Simulation summary

| compound | space group | case | theory | remark | result | expt. |
|---|---|---|---|---|---|---|
| B2 MgLa | Pm-3m | - | PBEsol | - | cell volume per atom 29.9 A^3/atom | volume 31.05 Å³/atom (diffraction) |
| spinel Ga2CdO4 | - | -0.5% biaxial strain in the (001) plane | PBEsol | without LO-TO splitting | highest Γ-point phonon frequency 696 cm^-1 | - |
| hexagonal ZnSiN2 | P-6m2 | - | PBEsol+D3(BJ) | - | density of states N(E) averaged over approximately E_F ± 0.2 eV 0.373 states/eV per atom | - |
| wurtz-stannite SnCdLi2S4 | - | +1.5% biaxial strain in the (010) plane | SevenNet-0 (machine-learned potential) | - | E_strain 2.063 meV/atom; average in-plane stress (σ_xx + σ_yy)/2 (tensile > 0) 0.930 GPa | - |
| Hg2SSe | P3m1 | - | LDA | - | formation enthalpy -0.24 eV per atom | - |
| cubic Ag3YB | Pm-3m | - | PBEsol | - | cell volume per atom 17.3 A^3/atom | - |
| La2Sc2SnSi | I4mm | - | PBEsol | - | density of states N(E) averaged over approximately E_F ± 0.2 eV 1.373 states/eV per atom | - |
| FePd | R-3m | - | PET-OMat-S (machine-learned potential) | without LO-TO splitting | highest Γ-point phonon frequency 237 cm^-1 | - |
| monoclinic Mo2WNb2 | C2/m | +2.4% uniaxial strain along [010] | PET-MAD-S 1.6 (machine-learned potential) | - | cell volume per atom 16.8 A^3/atom | - |
| trigonal InAl5N6 | P31m | +1.5% biaxial strain in the (0001) plane | PET-OMAD-S (machine-learned potential) | without LO-TO splitting | highest Γ-point phonon frequency 726 cm^-1 | - |
| tetragonal Co6PtFe | P4/mmm | - | EAM (force field) | - | cell volume per atom 11.5 A^3/atom | - |
| C15 Mo2Zr | - | - | PBE | - | density of states N(E) averaged over approximately E_F ± 0.2 eV 0.568 states/eV per atom | - |
| orthorhombic WNbCsO6 | Imma | +4.5% biaxial strain in the (100) plane | r2SCAN | - | cell volume per atom 16.8 A^3/atom | - |
| Ag2CuSn | Pmn21 | - | PBEsol | - | lattice parameter along the a axis 4.623 Å; b 4.986 Å; c 5.823 Å; crystal density 9.849 g/cm3; average nearest-neighbor distance 2.808 Å; min. Cu–1NN distance 2.826 Å | - |
| GaAl2Sb3 | P3m1 | - | PET-OMAD-S (machine-learned potential) | - | lowest zone-centre optic mode frequency (negative when imaginary) 43.38 cm^-1 | - |
| Rb2PbCdCl6 | P4/mmm | at 3 GPa | PET-MAD-S 1.6 (machine-learned potential) | - | cell volume per atom 29.6 A^3/atom | - |